Computed values

According to GGA-PBEsol, Al4PSb3 in I-42m (remark: doubtful) has a static dielectric constant κ of 12.9. At the GGA-PBEsol level, InF3 in R-3c, no. 167 shows a static dielectric constant κ of 6.3. At the GGA-PBEsol level, ordered BiOI0.75Br0.25 in Pm, no. 6 shows a static dielectric constant κ of 27.7. At the GGA-PBEsol level, ordered Sn0.25Ge0.25Si0.5O2 in Pm, no. 6 shows a static dielectric constant κ of 12.5. At the GGA-PBEsol level, CsKGeF6 in P3m1, no. 156 shows a static dielectric constant κ of 7.0. According to r²SCAN, ordered ScIn0.5Ga0.5O3 in R3, no. 146 has a static dielectric constant κ of 16.4. At the GGA-PBEsol level, GaAlS3 in R-3 shows a static dielectric constant κ of 19.5. According to GGA-PBEsol, LiGaS2 in P-3m1, no. 164 has a static dielectric constant κ of 21.6. At the GGA-PBEsol level, Mg4ZrGeO8 in I-4 shows a static dielectric constant κ of 9.0. According to GGA-PBEsol, GaAl2P2As in Imm2, no. 44 has a static dielectric constant κ of 11.7. At the GGA-PBEsol level, ordered Cd0.5Mg0.25Zn0.25Se in Pm, no. 6 (remark: doubtful) shows a static dielectric constant κ of 9.7. At the GGA-PBE level, YScIn2N4 in Pmm2, no. 25 shows a static dielectric constant κ of 70.2. According to GGA-PBE, ordered Mg0.5Zn0.5O in P4/mmm, no. 123 has a static dielectric constant κ of 17.8. At the GGA-PBE level, ordered AgBr0.25Cl0.75 in Pm-3m, no. 221 shows a static dielectric constant κ of 18.0. According to GGA-PBEsol, CaZn2P2 in C2/m, no. 12 (remark: doubtful) has a static dielectric constant κ of 19.1. According to GGA-PBE, HfZrTiSiO8 in I-4m2, no. 119 has a static dielectric constant κ of 18.0. At the GGA-PBEsol level, Ca4F6BrCl in Pm shows a static dielectric constant κ of 7.4. According to GGA-PBE, rhombohedral BaTiO3 in R3m has a static dielectric constant κ of 31.8. When BaTiO3 (R3m) is measured, the static permittivity is 500 (trigonal, 173 to 203 K, approximate, below 1e8 Hz). At the GGA-PBE level, CaMg2N2 in P-3m1, no. 164 shows a static dielectric constant κ of 18.6. At the GGA-PBE level, ZnSiO3 in R32 shows a static dielectric constant κ of 20.0. At the GGA-PBEsol level, MgGeO3 in R32, no. 155 shows a static dielectric constant κ of 11.4. Experiment gives MgGeO3 (Pbca) a static permittivity of 6.8 (polycrystal, microwave dielectric measurement). At the r²SCAN level, NaLiNb2O6 in C2/c shows a static dielectric constant κ of 13.9. At the GGA-PBEsol level, Zr3TiO8 in I-42m shows a static dielectric constant κ of 42.6. At the r²SCAN level, ScInO3 in R3c, no. 161 shows a static dielectric constant κ of 15.5. At the DFT-LDA level, cubic SrTiO3 in Pm-3m shows a static dielectric constant κ of 602.8. As measured, it has a static permittivity of 300 (microwave). At the GGA-PBEsol level, Mg2CdZn3O6 in Cm (remark: doubtful) shows a static dielectric constant κ of 8.8. At the GGA-PBEsol level, ordered Na0.5Li0.5AlO2 in C2/m, no. 12 shows a static dielectric constant κ of 12.7. At the GGA-PBE level, ordered Ga0.5Al0.5BN2 in P3m1, no. 156 shows a static dielectric constant κ of 10.9. At the GGA-PBE level, ordered SrHf0.5Zr0.5O3 in I4/m, no. 87 shows a static dielectric constant κ of 46.3. At the GGA-PBEsol level, ordered SnSi0.5Ge1.5N4 in Pm, no. 6 shows a static dielectric constant κ of 12.4. According to GGA-PBEsol, MgZn3Si4O12 in C2 has a static dielectric constant κ of 8.0. At the GGA-PBEsol level, ordered Al0.25Ga0.75P0.75As0.25 in Cm, no. 8 shows a static dielectric constant κ of 12.6.